Calculated properties

1. WZ indium monoarsenide(11$\bar{2}$0), slab thickness = 8.7 Å: GGA-PBE electron affinity 4.08 eV; vs measured: InAs (F-43m): electron affinity = 4.9 eV (300 K)
2. full-Heusler VMn$_{2}$Al(110), slab thickness = 6.1 Å: GGA-PBE (remark: doubtful: it includes the strain energy of another functional's geometry) E$_{surf}$ 2.43 J/m2
3. rhombohedral InCu$_{3}$O$_{2}$ (space group R$\bar{3}$m, No. 166): GGA-PBE mean density of states in a window of roughly ±0.4 eV centred on E$_{F}$ 0.104 states/eV per atom
4. rhombohedral tetratantalum hafnium pentacarbide (HfTa$_{4}$C$_{5}$) (space group R$\bar{3}$m, No. 166), neutral carbon monovacancy (site 1 of 3), relative to the pure elements, supercell of 40 atoms: GGA-PBEsol E$_{form}$ 1.21 eV
5. Nb2AsP (space group Pc), (010) surface, 4.8 Å film: GGA-PBE work function φ 4.60 eV
6. orthorhombic PdNiInSb(100) (space group Pmn2$_{1}$, No. 31), slab thickness = 3.6 Å: r2SCAN+rVV10 mean density of states in a window of roughly ±0.2 eV centred on E$_{F}$ 0.643 states/eV per atom
7. monoclinic HfTiGe$_{2}$Si$_{2}$ (space group C2, No. 5): GGA-PBE mean density of states in a window of roughly ±0.2 eV centred on E$_{F}$ 0.335 states/eV per atom
8. TaNb4N5 (space group P-6m2), neutral N vacancy (site 3 of 3), 40-atom cell: GGA-PBEsol mean density of states in a window of roughly ±0.4 eV centred on E$_{F}$ 0.241 states/eV per atom
9. orthorhombic ordered InP$_{0.6}$Sb$_{0.4}$(100) (space group Imm2, No. 44), slab thickness = 4.3 Å: r²SCAN valence band maximum below the vacuum level 5.37 eV
10. monoclinic ordered In$_{0.5}$Ga$_{0.5}$Sb (space group Cm, No. 8), aluminum on the gallium site (6-fold site), 1 of 8 replaced: PET-MAD-S 1.6 (machine-learned potential) substitutional energy 0.08 eV
11. dicesium tin hexaiodide double perovskite(111), slab thickness = 13.3 Å: GGA-PBEsol electron affinity 5.37 eV
12. trigonal W$_{2}$MoCrN$_{4}$ (space group P$\bar{3}$m1, No. 164), neutral tungsten monovacancy, simulation box of 32 atoms: GGA-PBEsol (remark: doubtful) mean density of states in a window of roughly ±0.4 eV centred on E$_{F}$ 0.446 states/eV per atom, spin polarization P close to the Fermi level 4.01 %, largest on-site spin moment 1.655 μB
13. cubic trilithium arsenide (Li$_{3}$As) (space group Fm$\bar{3}$m, No. 225), (110) face, slab thickness = 6.5 Å: vdW-DF calculated direct band gap 0.822 eV
14. monoclinic CdZn$_{5}$S$_{4}$Se$_{2}$ (space group Cm, No. 8): MACE-MPA-0+D3(BJ) (machine-learned potential) formation energy from the elements -0.77 eV atom⁻¹
15. tetragonal Ti$_{2}$HfCN$_{2}$ (space group I4/mmm, No. 139), selenium on the carbon site, 1 of 5 replaced: GGA-PBE (remark: doubtful: it includes the strain energy of another functional's geometry) substitutional energy 3.40 eV
16. trigonal Ce$_{2}$ZrS$_{6}$ (space group P$\bar{3}$m1, No. 164), neutral cerium monovacancy, relative to the pure elements, supercell of 36 atoms: MACE-MPA-0 (machine-learned potential) E$_{form}$ 7.72 eV
17. cubic CsTlSnCl$_{6}$ (space group F$\bar{4}$3m, No. 216): HSEsol calculated band-gap energy 3.83 eV
18. cubic PdAl$_{2}$(311) (space group Fm$\bar{3}$m, No. 225), slab thickness = 8.9 Å: r²SCAN mean density of states in a window of roughly ±0.2 eV centred on E$_{F}$ 0.455 states/eV per atom
19. Mg2TiSiO6 (space group R3), Ga substituting for Si, 1 in 4: GGA-PBE net spin magnetization integrated over the cell 1 μB, largest on-site spin moment 0.097 μB
20. trigonal In$_{3}$As$_{2}$Sb (space group P3m1, No. 156), neutral indium on the arsenic site (site 1 of 2), relative to the pure elements, supercell of 24 atoms: GGA-PBEsol (remark: doubtful) E$_{form}$ 1.57 eV
21. monoclinic WMoSeTe$_{3}$ (space group P2$_{1}$/m, No. 11), nanosheet, layer count 2: rev-vdW-DF2 (remark: doubtful) electron effective mass 0.59 m_0
22. trigonal zirconium(IV) molybdate (ZrMo$_{2}$O$_{8}$) (space group P$\bar{3}$m1, No. 164), nanosheet, 1 layer thick: r2SCAN+D3(BJ) valence band maximum below the vacuum level 9.20 eV
23. NbWSi4 (space group C2/m), Hf substituting for Nb, under -3% of biaxial strain in the (001) plane ({101} on the underlying tetragonal axes), 25% Hf: GGA-PBEsol mean density of states in a window of roughly ±0.4 eV centred on E$_{F}$ 0.255 states/eV per atom
24. NbRuAl2 (space group I-4m2), Zr substituting for Nb, 20% Zr: WC mean density of states in a window of roughly ±0.4 eV centred on E$_{F}$ 0.477 states/eV per atom
25. γ''-NbNi3 (space group I4/mmm): SevenNet-l3i5 (machine-learned potential) volume per atom 12.4 Å3/atom; vs measured: volume = 12.14 Å³/atom (diffraction)
26. orthorhombic TiNiGe$_{2}$ (space group Pmn2$_{1}$, No. 31): GGA-PBE lattice constant a 3.914 Å, lattice constant b 5.906 Å, c lattice constant 5.201 Å, D$_{calc}$ 6.955 g/cm3, mean nearest-neighbour (NN) spacing 2.473 Å, min. internuclear distance 2.433 Å
27. trigonal tin(IV) oxide (SnO$_{2}$) (space group P3$_{1}$21, No. 152), (0001) face, slab thickness = 10.4 Å: SevenNet-l3i5 (machine-learned potential) E$_{surf}$ 0.50 J/m2
28. GaAlNP (space group P3m1): PET-MAD-S 1.6 (machine-learned potential) volume per atom 15.2 Å3/atom
29. Fe$_{3}$Pt, film, in (111) orientation,, ca. 9 Å thick, outermost iron exchanged for copper: GGA-PBE magnetization M 1.19 μB/atom
30. orthorhombic Cs$_{2}$Au$_{2}$I$_{3}$Cl$_{3}$ (space group Fmm2, No. 42): MACE-MPA-0+D3(BJ) (machine-learned potential) formation energy from the elements -1.09 eV atom⁻¹
31. In5P2AsSb2 (space group R3m), (11-20) surface, 6.5 Å film: HSEsol calculated band-gap energy 0.92 eV
32. Cu$_{2}$Al$_{3}$, film, in (010) orientation,, slab thickness ca. 9 Å, Miller indices {331} in the underlying cubic lattice, Sn substitution at the outermost Al positions: optB88-vdW mean density of states in a window of roughly ±0.2 eV centred on E$_{F}$ 0.355 states/eV per atom